Experiment gives Cu2O (cuprite, Pn-3m) an electron affinity of 3.1 eV (300 K, approximate value). Calculations on the cuprite Cu₂O(111) surface (9.8 Å slab) with PBEsol yield an electron affinity of 4.3 eV.

With PET-OMAD-S (machine-learned potential), we obtain for tetragonal ordered Sr₀.₅Ca₀.₅Pb₃ [P4/mmm, No. 123] an atomic volume of 29 Å³/atom.

Calculations on the monoclinic Y₂Sc₂InN₅(100) surface [C2/m, No. 12] (9.5 Å slab) with LDA (remark: doubtful: it includes the strain energy of another functional's geometry) yield a surface formation energy of 3.2 J/m².

Calculations on a neutral vacant niobium site in sulvanite-type Cu₃NbS₄ (32-site supercell) with LDA+U yield a net μ_spin per cell of 0.998 μB and a maximum local spin moment of 0.110 μB.

With rVV10, we obtain for the rock-salt LaTe(110) surface [Fm-3m, No. 225] (9.0 Å slab) (remark: doubtful: it includes the strain energy of another functional's geometry) a surface formation energy of 0.9 J/m².

Calculations on monoclinic FeCo₂Pt₃ [C2/m, No. 12] with EAM (force field) yield an atomic volume of 13 Å³/atom.

Measurements on bulk CdO (rocksalt, Fm-3m) find a smallest direct gap of 2.3 eV (optical band gap). With r2SCAN+rVV10, we obtain for the (001) surface of CdO [Fm-3m] (9.4 Å film) a calculated direct band gap of 1.710 eV.

In experiments on NiSi (Pnma), the work function is 4.84 eV (approximate value). Calculations on the MnP-type NiSi(100) surface [Pnma, No. 62] (5.1 Å slab) with RPBE yield a work function of 4.7 eV.

With PBEsol, we obtain for the trigonal FeCo₂(11-20) surface [P-3m1, No. 164] (4.9 Å slab) a work function of 4.4 eV.

Calculations on the cubic VFe(110) surface [Pm-3m, No. 221] (8.0 Å slab) with LDA (remark: doubtful: it includes the strain energy of another functional's geometry) yield a surface formation energy of 2.7 J/m².

With PBE+D3(BJ), we obtain for Al substituting for Si (site 1 of 2) in GeSi5N8 [I-4] (1 in 10) (remark: doubtful: it includes the strain energy of another functional's geometry) a ΔE_sub of 1.0 eV.

With PBEsol, we obtain for the hcp Zr(0001) surface (7.7 Å slab) a ⟨d_NN⟩ of 3.076 Å, a z_max − z_min of the slab's atomic positions of 4.933 Å and a min. internuclear distance of 3.076 Å.

Calculations on the monoclinic HfTi₂N₃(010) surface [C2/c, No. 15] (4.6 Å slab) with PET-OMat-S (machine-learned potential) yield a surface formation energy of 2.6 J/m².

With GFN1-xTB (tight binding), we obtain for zinc-blende Sn₀.₅Ge₀.₅ an atomic volume of 28 Å³/atom.

Calculations on cubic Ag₃Pd [Pm-3m, No. 221] with r²SCAN yield a calculated VBM–CBM gap of 0.0 eV.

Experiment gives PtO2 (P-3m1) a band gap of 1.8 eV (nanostructure, quoted from Jin et al.). With LDA, we obtain for an ultrathin sheet of hexagonal PtO₂ [P6₃mc, No. 186] (5L) a calculated VBM–CBM gap of 1.2 eV.

Calculations on a neutral vacant scandium site (site 2 of 2) in monoclinic YSc₄N₅ [C2/m, No. 12] (30-site supercell) with PBEsol yield a mean outward relaxation of the nearest neighbours around the defect of 0.166 Å and a maximum change in position of a host atom of 0.226 Å.

With r²SCAN, we obtain for C substituting for N (next to 3 Si) in Ge3Si3N8 [R3] (1 in 16) a net μ_spin per cell of 0.999 μB and a maximum local spin moment of 0.384 μB.

In experiments on ZrN (Fm-3m), a = 4.577 Å (fcc) and the density is 7.35 g/cm³ (cubic, theoretical density). Calculations on rock-salt ZrN [Fm-3m] with PBEsol yield a cell length a of 4.552 Å, a ρ_calc of 7.412 g/cm³, a ⟨d_NN⟩ of 2.276 Å and a min. internuclear distance of 2.276 Å.

With PBEsol, we obtain for the (100) surface of Sr2MgB2O6 [C2/m] (12.0 Å film) an electron affinity of 1.1 eV.

With vdW-DF-cx, we obtain for silver-site indium (next to 12 Ag) in cubic LiAg₇ [Fm-3m, No. 225] (doped with 14.3% indium) (remark: doubtful) a D(E) averaged from about 0.4 eV below to about 0.4 eV above E_F of 0.232 states/eV per atom.

With rVV10, we obtain for tungsten-site tantalum (next to 4 Mo and 4 W) in rhombohedral W₃Mo₄ [R3m, No. 160] (site fraction 1/12) a D(E) averaged from about 0.4 eV below to about 0.4 eV above E_F of 0.534 states/eV per atom.

With PBEsol, we obtain for a neutral vacant tantalum site in orthorhombic TaB [Cmcm, No. 63] (28-site supercell) a D(E) averaged from about 0.4 eV below to about 0.4 eV above E_F of 0.266 states/eV per atom.

With r2SCANh, we obtain for CdInGaSe4 [I-4] a calculated largest spacing between adjacent energy levels near the Fermi level of 2.133 eV and a calculated HOMO-LUMO energy gap ΔE_HL of 2.133 eV.